Computed values

Formula; Space group; experiment; Functional; Volume [Å3/atom]
CaAl₂Si₂O₈ (CAS2); P2₁; CaAl2Si2O8 (P-1): volume 12.87 Å³/atom (diffraction); r²SCAN; 13.2